In the lab, CrSBr (Pmmn) shows a saturation moment per atom of 0.9167 μB (orthorhombic layered van der Waals, single crystal, in a saturating field, magnetization). CrSBr (Pmmn) was studied in r2SCAN+rVV10, where its magnetization M equals 1.00 μ_B/atom.
the rubidium thallium molybdenum bromide Rb2TlMoBr6 (Pmmn) was studied in r2SCAN+U+rVV10, where its magnetization M equals 0.00 μ_B/atom.